Computed values

Ag2S3TeTiZn [Cm] by r²SCAN => mean distance from the Ti site to its 4 nearest neighbours 2.373 Å
Ga3InS2Te2 [P3m1], at a pressure of 6 GPa by r2SCAN+D3(BJ) (remark: without LO-TO splitting) => highest zone-center phonon frequency 335 cm⁻¹
cubic InN, +2.4% biaxial strain parallel to (001) by PET-OMAD-S+D3(BJ) (machine-learned potential) => mean lattice thermal conductivity at 300 K 96.40 W/(m K), lattice thermal conductivity across the c axis at 300 K 98.24 W/(m K), lattice thermal conductivity along the c axis at 300 K 92.73 W/(m K), mean lattice thermal conductivity at 300 K with a single isotope of each element 97.27 W/(m K) [observed: unstrained InN (P63mc): thermal conductivity = 120 W/(m K) (295 K), thermal conductivity = 1.2 W/(cm K); unstrained InN (wurtzite, P63mc): thermal conductivity = 1 W/(cm K) (300 K)]
AsC2GaTa4 [P-6m2], same cell size and shape as Ta4SnC2As by SCAN => density of states within about 0.2 eV of the Fermi level 0.302 states/eV per atom
As2Se3 [R-3m], +2.4% biaxial strain parallel to (0001) by N12-SX => computed band gap 0.6 eV [observed: unstrained As2Se3 (amorphous): optical gap = 1.76 eV (298 K, Tauc gap)]
rock-salt CTa [Fm-3m] by HSE => volume 11 Å³ per atom [observed: volume = 11.04 Å³/atom (diffraction)]
Co2NiPt [I4/mmm], -1% biaxial strain parallel to (100) by r²SCAN => lattice constant c 7.389 Å, density 12.89 g/cm³, mean distance to the nearest neighbour 2.546 Å, shortest distance from Ni to its first shell of neighbours 2.546 Å, longest distance from Ni to its first shell of neighbours 2.599 Å, strain normal to the (100) plane 1.446 %
InGa3AlAs2Sb3 [Cm], at 3 GPa by r²SCAN => lowest optical phonon at the zone centre (negative if imaginary) 38.47 cm⁻¹
MgPb4S5 [R-3m] by r²SCAN => formation energy -0.8 eV per atom
CrMnNb2 [Fm-3m] by PET-OMat-S (machine-learned potential) => formation energy 0.0 eV per atom
FeO3Sr2 [Immm] by r²SCAN => computed band gap 0.2 eV
CGe5Si2 [P3m1] by mBEEF => computed band gap 0.0 eV